Formula; Symmetry; Case; Method; Remark; Result; experiment
orthorhombic Ta2AlScO8; Imm2; -; LAK; -; effective mass of electrons 0.99 mₑ; -
orthorhombic Y2PF3; Cmmm; -; GLLB-SC; -; effective mass of electrons 1.05 mₑ; -
ZrW3Si8; Amm2; -; DFT-PBEsol; -; cell volume per atom 14.5 A^3/atom; -
tetragonal lead zirconate titanate 50/50 (Pb2ZrTiO6); P4/mmm; -; AM05; -; computed bandgap 1.66 eV; -
orthorhombic ordered W0.25Mo0.75Te2; Pmm2; -1% biaxial strain in the (010) plane; rVV10; -; "maximum first-shell bond length around molybdenum 2.761 Å; εzz (z normal to the (010) plane) 0.587 %"; -
rock-salt lead(II) selenide; -; -; revPBE; -; cell volume per atom 30.7 A^3/atom; volume 28.71 Å³/atom (diffraction)
cubic InSr2PO6; Fm-3m; -; DFT-PBEsol; -; static k value 18.4; -
orthorhombic Sn2SiGeO8; Pmmm; +1% biaxial strain in the (001) plane, other dimensions held; AM05; doubtful: the gap is so narrow that the bands may be inverted; reciprocal of the direction-averaged inverse hole effective mass 1.784 mₑ; -
tetragonal ReWO6; P4/mmm; at 9 GPa; DFT-PBE; -; "a 3.769 Å; lattice constant c 7.542 Å; calculated density 7.223 g/cm^3; average nearest-neighbour interatomic distance 1.878 Å; shortest center-to-vertex distance in the Re coordination polyhedron 1.866 Å; maximum first-shell bond length around rhenium 1.885 Å"; -
V2HfTa2C5; Immm; -0.8% biaxial strain in the (010) plane; DFT-r2SCAN; -; "strain energy 3.118 meV per atom; average in-plane normal stress (+ tensile, − compressive) -6.076 GPa"; -
orthorhombic La4N2Se3; Pnnm; on the lattice of La4N2S3; r2SCAN+D3(BJ)-ATM; -; computed bandgap 1.16 eV; -
orthorhombic magnesium dihydride (MgH2); Imma; started as C2/m; LAK; -; cell volume per atom 16.4 A^3/atom; MgH2 (P42/mnm): volume 10.27 Å³/atom (diffraction)
moissanite-6H (carborundum); -; -; DFT-PBE; -; cell volume per atom 10.5 A^3/atom; volume 10.36 Å³/atom (6-layer polytype, diffraction)
monoclinic In3B5As8; Pm; -; DFT-PBE; -; formation enthalpy 0.24 eV atom⁻¹; -
cadmoselite (cadmium(II) selenide); -; -; DFT-PBEsol; -; "elastic stiffness constant C33 83.54 GPa; elastic stiffness constant C44 13.09 GPa; Hill-averaged Poisson ratio 0.368; polycrystalline P-wave velocity 3.586 km/s; transverse sound velocity vt of the polycrystalline aggregate 1.639 km/s; Debye temperature ΘD from the average sound velocity 181.0 K"; C33 83.6 GPa (hexagonal), C44 13 GPa, Poisson's ratio 0.37, longitudinal speed of sound 3.68 km/s (polycrystal, 295 K, ultrasonic pulse-echo), transverse speed of sound 1.59 km/s, Debye temperature 181 K
rhombohedral ZrSSe; R3m; -; PBE+D3(BJ); doubtful; lattice constant c 18.37 Å; -